crystal; space group; case; measured; theory; remark; computed band gap [eV]
monoclinic Ba2Cu2ZrS5; C2/m; start: HSE06; -; GW (G0W0@HSE06); -; 0.9
rhombohedral BiAlO3; -; -; -; HSE06+D3; -; 4.1
tetragonal GeTe2; I-42d; start: r²SCAN; GeTe2 (amorphous): optical gap = 0.85 eV (film, as-deposited by vacuum evaporation, Tauc plot); GW (G0W0@r2SCAN); -; 1.0
triclinic La4WSi5O18; P1; -; -; HSE; -; 2.8
trigonal Ti6B; P-31m; -; -; r²SCAN; -; 0.0
rhombohedral GeAs2Te4; R-3m; -; -; HSE; -; 0.5
monoclinic Y2(CN2)3; C2/m; -; -; r2SCANh; -; 3.5
orthorhombic NaSnSbTe3; Imm2; -; -; HSE; -; 0.0
M-fergusonite LuNbO4; -; -; -; HSE; -; 5.2
MgZnC8O8N12H20Cl4; P-1; -; -; HSE06+D3; -; 6.3
orthorhombic Mn5Os3; Cmmm; -; -; r²SCAN; -; 0.0
AlVO3; R3c; -; -; HSE; -; 3.0
tetragonal AgCuCdSnTe4; I-4; start: HSE06; -; GW (G0W0@HSE06); -; 0.7
La2BiO5; P21/c; -; -; HSE; -; 0.0
ZrSe2S; P21/m; start: HSE06; -; GW (G0W0@HSE06); -; 1.4
monoclinic Cd3In2Te6; C2; -; Cd3In2Te6 (phase not stated): optical gap = 1.16 eV (optical studies); HSE; -; 1.5
cubic La3Te4; I-43d; -; -; r²SCAN; -; 0.0
Ba2SiSe4; P21/m; -; -; HSE; -; 3.3
Cu2MgSiTeSe3; Pmn21; -; -; r2SCAN+rVV10; -; 1.2
Sr2ErMoO6; P21/c; -; -; HSE; 4f levels left out; 1.2
triclinic Cu8Ga7RuO16; P1; -; -; r²SCAN; -; 0.0
monoclinic Ag2HgGeTeS3; Cm; -; -; G0W0 with spin-orbit coupling; -; 0.8
monoclinic Ba2GeTe2Se2; P2_1/m; -; -; HSE; -; 1.5
tetragonal BiSnO2Br; I4mm; -; -; HSE; -; 2.3
CaFe2O4-type BaDy2O4; -; -; -; HSE; 4f levels left out; 4.8
Bi17Sc6SbO36; P1; -; -; HSEsol; -; 3.4
Ag2MgGeS4; I-4; -; -; HSE; -; 2.4
rhombohedral Tb2SnTe; R-3m; -; -; HSE; 4f levels left out; 0.0
rhombohedral NaAsS2; R-3; -; NaAsS2 (P21/c): band gap = 2.23 eV; HSE; -; 3.1
cubic LiSr4B3N6; Im-3m; -; -; HSE; -; 3.2
triclinic TlAl7Si16O40(O2)4; P1; -; -; HSE; -; 5.0
hexagonal ordered Sr0.5Ca0.5P; P-62m; -; -; DD-RSH-CAM with spin-orbit coupling; -; 1.3